## ScTiNi4 [#216]
MACE-MPA-0 (machine-learned potential) results
average volume per atom: 13.1 A^3/atom

## HgHBr [#1]
PET-OMAD-S+D3(BJ) (machine-learned potential) results
average volume per atom: 22.9 A^3/atom

## cubic BaFeO3 [Pm-3m], -1.2% biaxial strain in the (111) plane
HISS results
average volume per atom: 11.9 A^3/atom
measured: unstrained BaFeO3 (R3m): volume 13.08 Å³/atom (293 K, diffraction)

## In2PbBr2I2 [#12]
DFT-r2SCAN results
average volume per atom: 39.1 A^3/atom

## TaGe [#187]
DFT-HSE06 results
average volume per atom: 16.7 A^3/atom

## HfIr [Pmma]
DFT-PBEsol results
average volume per atom: 17.1 A^3/atom

## Ta5Fe [#123], -2.4% biaxial strain in the (100) plane
HSEsol results
average volume per atom: 16.3 A^3/atom

## Ba2ZnSeO6 [#225], +2.4% biaxial strain in the (001) plane
r²SCAN+D3(BJ) results
average volume per atom: 12.8 A^3/atom

## MgLu3O [#221], +1% biaxial strain in the (111) plane
DFT-HSE06 results
average volume per atom: 21.3 A^3/atom

## BaMg [#51]
vdW-DF3-opt2 results
average volume per atom: 40.0 A^3/atom

## Co2CrS4 [#111]
rVV10 results
average volume per atom: 19.0 A^3/atom

## Ti5S2Se6Te2 [#156]
rVV10 results
average volume per atom: 23.1 A^3/atom

## Na3CdF6 [#146]
DFT-HSE06 results
average volume per atom: 14.4 A^3/atom

## Ag3VSSe3 [#160]
DFT-r2SCAN results
average volume per atom: 28.5 A^3/atom

## ordered Hf0.75Zr0.25S2 [#164]
PET-OMat-S+D3(BJ) (machine-learned potential) results
average volume per atom: 21.6 A^3/atom

## NaYO2 [P63/mmc], +1% uniaxial strain along [11-20]
DFT-HSE06 results
average volume per atom: 14.1 A^3/atom
measured: unstrained NaYO2 (C2/c): volume 13.62 Å³/atom (diffraction)

## BaLaS2F [#129]
r²SCAN+D4 results
average volume per atom: 25.9 A^3/atom

## BaAgGa3 [I-4m2]
vdW-DF2 results
average volume per atom: 27.2 A^3/atom

## CdInAlSe3Te [#1], +3.6% uniaxial strain along [100]
DFT-r2SCAN results
average volume per atom: 29.6 A^3/atom

## K2Sn2Se5S [#1]
DFT-PBEsol results
average volume per atom: 30.4 A^3/atom

## L12 ZrRh3, +1.2% biaxial strain in the (111) plane
SCAN results
average volume per atom: 15.2 A^3/atom
measured: unstrained ZrRh3 (Pm-3m): volume 15.06 Å³/atom (diffraction)

## Al2CN2O2 [#194]
SevenNet-l3i5 (machine-learned potential) results
average volume per atom: 10.1 A^3/atom

## TiNi6Cd [#123]
DFT-r2SCAN results
average volume per atom: 12.0 A^3/atom

## LaTi2CoIr [#63]
DFT-HSE06 results
average volume per atom: 18.6 A^3/atom

## YCuW2O8 [#2]
DFT-PBEsol results
average volume per atom: 12.8 A^3/atom
measured: YCuW2O8 (P1): volume 12.59 Å³/atom (diffraction)

## HfSb2 [#140]
MS-B86bl results
average volume per atom: 23.4 A^3/atom
measured: HfSb2 (Pnnm): volume 24.00 Å³/atom (diffraction)

## Bi3AlSe6 [#160]
PET-OMAD-S+D3(BJ) (machine-learned potential) results
average volume per atom: 24.6 A^3/atom

## NbRhNi4 [#216]
HISS results
average volume per atom: 11.7 A^3/atom

## Cs2CaCl4 [#139]
DFT-r2SCAN results
average volume per atom: 35.8 A^3/atom

## TaVCu6Zn4 [#139]
DFT-HSE06 results
average volume per atom: 13.3 A^3/atom

## Y4SiGe3O14 [#6]
DFT-r2SCAN results
average volume per atom: 13.5 A^3/atom

## Ag2TiCrS4 [#10]
DFT-r2SCAN results
remark: doubtful
average volume per atom: 19.6 A^3/atom